First-principles data

ordered Zn₂SnS₁.₅Se₁.₅ [Cm, monoclinic] by GW (G0W0 from PBEsol) → calculated direct band gap 1.996 eV
Hg₂Zn₅Se₇ [I4̄m2, tetragonal] by r2SCAN → calculated direct band gap 0.661 eV
In₂Ge₂O₇ [Fd3̄m, cubic], +0.75% biaxial strain parallel to (111) by HSE06 → calculated direct band gap 3.130 eV, strain energy per atom 0.971 meV per atom, average in-plane stress (tensile positive) 2.203 GPa [observed: unstrained In2Ge2O7 (C2/m): band gap = 4.43 eV]
Pb₄CdS₂Se₃ [R3̄m, rhombohedral] by HSE12s+SOC → calculated direct band gap 0.407 eV, directional harmonic mean hole mass ⟨1/mh*⟩⁻¹ 0.132 m0
Hf₄SnS₇Se₃ [P3m1, trigonal], uniaxially strained by +1.6% along [112̄0] by rev-vdW-DF2 → calculated direct band gap 1.149 eV
CaCu₂GeS₄ [I4̄2m, tetragonal] by RS-DDH → calculated direct band gap 2.514 eV, median optical transition energy 6.488 eV
ilmenite-type CuVO₃ [R3̄, rhombohedral], uniaxially strained by +4.5% along [0001] by HSE06 → calculated direct band gap 1.564 eV
ordered In₀.₄Al₀.₆P₀.₂As₀.₈ [Imm2, orthorhombic], +1% biaxial strain parallel to (001) by HSE06 → calculated direct band gap 1.895 eV
NaLiZnS₂ [P3m1, trigonal], +0.75% biaxial strain parallel to (0001) by WC → calculated direct band gap 1.675 eV [observed: unstrained NaLiZnS2 (alloy, P-3m1): band gap = 3.41 eV (UV-Vis transmission)]
Ba₂Sc₂O₅ [C2/m, monoclinic] by PBEsol → calculated direct band gap 3.834 eV
PbMgYTaO₆ [F4̄3m, cubic] by HSE06 → calculated direct band gap 4.705 eV, directional harmonic mean hole mass ⟨1/mh*⟩⁻¹ 0.959 m0
ordered Rb₀.₅K₀.₅BaP [P4̄m2, tetragonal] by AM05 → calculated direct band gap 1.128 eV
antifluorite Mg2Ge [Fm-3m], +1% uniaxial strain along [001] by HSE06 → calculated direct band gap 1.705 eV, median optical transition energy 3.418 eV, strain energy per atom 0.734 meV per atom, tension-positive uniaxial stress 1.123 GPa [observed: unstrained Mg2Ge (fluorite, Fm-3m): smallest direct gap = 1.6 eV (Γ15 to Γ1 transition, from optical spectra)]
CsY₂TlS₄ [P6̄m2, hexagonal] by DSH → calculated direct band gap 3.923 eV
ordered ZnS₀.₅Se₀.₂₅Te₀.₂₅ [Pm, monoclinic] by HISS → calculated direct band gap 2.038 eV
BeAg₂SiTe₄ [I4̄2m, tetragonal] by PBEsol (remark: doubtful: the gap is so narrow that the bands may be crossed or inverted) → calculated direct band gap 0.106 eV